Ga₃PAs₂(100) slab in Imm2, no. 44, t_film = 7.9 Å / HSE06@PBE / electron affinity 3.8 eV
ordered W₀.₇₅Mo₀.₂₅Se₂ in Pmm2, no. 25 / LDA / calculated widest gap near the Fermi level 0.867 eV / calculated gap between filled and empty levels 0.867 eV
RuTiO4 in Cmmm, (010) surface, 6.7 Å film / PBE / calculated band gap 0.0 eV
CoCuGaAs(010) slab in Pmn2₁, no. 31, t_film = 5.8 Å / PBEsol (remark: doubtful: it includes the strain energy of another functional's geometry) / surface energy 1.7 J/m2
ordered AlP₀.₅As₀.₅(112̄0) slab in R3m, no. 160, t_film = 11.8 Å / rev-vdW-DF2 / electron affinity 4.6 eV
YSc₃Pt₄Bi₄ in P4̄3m, no. 215 / PBEsol / shear modulus (Hill average) 46.70 GPa / Young's modulus (Hill average) 122.3 GPa / highest zone-centre vibration of the computed cell 218.5 cm⁻¹ / energy of mixing from YPtBi and ScPtBi in the F-43m structure 7.390 meV/atom / Poisson's ratio (Hill average) 0.310 / longitudinal speed of sound in a polycrystal 3.904 km/s
Sn2SbCl in R-3m / PBE / calculated band gap 0.0 eV
ordered Sn₀.₅Si₀.₅S₀.₅Te₁.₅, two-dimensional (2D) nanosheet / PBEsol (remark: doubtful) / work function 5.0 eV
Sn₃SSe₅ in P3m1, no. 156, point defect Sb_Sn (site 3 of 3), 1 in every 12 substituted / PBE+D3(BJ) (remark: doubtful: the moment doesn't fit the electron count, so bands are partly filled on this k-mesh) / calculated gap between filled and empty levels 0.000 eV
beta-Ga2O3 in C2/m, (100) surface, 11.9 Å film / PBEsol / electron affinity 4.9 eV [expt.: electron affinity = 4 eV (single crystal, (100) face, photoemission spectroscopy)]
Mn₂IrPt in C2/m, no. 12 / r²SCAN (remark: not the ground state) / magnetic moment 1.7 μB/atom
ordered In₀.₅Al₀.₅N in I4̄2d, no. 122, point defect Pb_In, 1 in every 8 substituted / r²SCAN+rVV10 (remark: doubtful: it includes the strain energy of another functional's geometry) / substitution energy 2.5 eV